Simulation summary

1. ZnInI3 (P42/nmc): r2SCAN+rVV10 theoretical lowest direct bandgap 2.20 eV
2. Na3NbO4 (P4122): DFT-HSE06 theoretical lowest direct bandgap 5.56 eV, theoretical energy gap including spin-orbit interaction 5.47 eV
3. CaTi4Sn3O12 (Pmmn): DFT-HSE06 theoretical lowest direct bandgap 2.81 eV
4. Hg3W4S8 (R3m): DFT-HSE06 theoretical lowest direct bandgap 2.33 eV, theoretical energy gap including spin-orbit interaction 1.56 eV
5. Li2Si4O9 (P21/c): DFT-HSE06 theoretical lowest direct bandgap 7.35 eV
6. SbP3N6 (P-43m): DFT-HSE06 theoretical lowest direct bandgap 4.20 eV, theoretical energy gap including spin-orbit interaction 4.11 eV
7. InAlF6 (Fm-3m): DFT-HSE06 theoretical lowest direct bandgap 7.53 eV, theoretical energy gap including spin-orbit interaction 7.52 eV
8. LiCuCdSiSe4 (I-4): DFT-HSE06 theoretical lowest direct bandgap 2.45 eV, theoretical energy gap including spin-orbit interaction 2.36 eV
9. RbClO4 (P6222): DFT-HSE06 theoretical lowest direct bandgap 7.40 eV
10. Mg2SnSe4 (P4122): DFT-HSE06 theoretical lowest direct bandgap 1.71 eV
11. SrPdO3 (C2/c): DFT-HSE06 theoretical lowest direct bandgap 1.97 eV, theoretical energy gap including spin-orbit interaction 1.95 eV
12. scheelite-type HfSiO4 (I41/a): HSEsol theoretical lowest direct bandgap 6.88 eV, theoretical energy gap including spin-orbit interaction 6.72 eV, density ρ 7.89 g/cc, formation energy with respect to competing phases 58 meV/atom; vs experimental value: density 7.76 g/cm³ (scheelite type); HfSiO4 (amorphous): band gap 6.0 eV
13. CsAlAs2SeS4 (P1): DFT-HSE06 theoretical lowest direct bandgap 3.04 eV, theoretical energy gap including spin-orbit interaction 2.69 eV
14. spinel ZnSc2Se4: DFT-HSE06 theoretical lowest direct bandgap 0.99 eV; vs experimental value: band gap 1.33 eV (powder, band-to-band photoluminescence peak)
15. Ba6Sn7S20 (C2/c): DFT-HSE06 theoretical lowest direct bandgap 2.57 eV
16. AcTaO4 (Pnma): DFT-HSE06 theoretical lowest direct bandgap 4.99 eV, density ρ 8.96 g/cc, formation energy with respect to competing phases 8 meV/atom
17. Hf2GeSiO8 (I-4): DFT-HSE06 theoretical lowest direct bandgap 6.65 eV, theoretical energy gap including spin-orbit interaction 6.43 eV
18. Pb3Y4F18 (P-421c): DFT-HSE06 theoretical lowest direct bandgap 6.61 eV
19. MgSe (P63/mmc): DFT-HSE06 theoretical lowest direct bandgap 3.48 eV; vs experimental value: MgSe (zinc blende, F-43m): band gap 4.05 eV (300 K)
20. KCa2Ta3O10 (P-1): DFT-HSE06 theoretical lowest direct bandgap 4.28 eV
21. NaHoO2 (R-3m): DFT-HSE06 (remark: 4f levels left out) theoretical lowest direct bandgap 5.87 eV
22. Ba3ZnO4 (R-3c): DFT-r2SCAN theoretical lowest direct bandgap 2.57 eV
23. HgSi2O4 (R-3m): DFT-HSE06 theoretical lowest direct bandgap 3.57 eV, theoretical energy gap including spin-orbit interaction 2.94 eV, density ρ 4.02 g/cc, formation energy with respect to competing phases 33 meV/atom
24. La2AlRhO6 (Pmc21): DFT-r2SCAN theoretical lowest direct bandgap 1.28 eV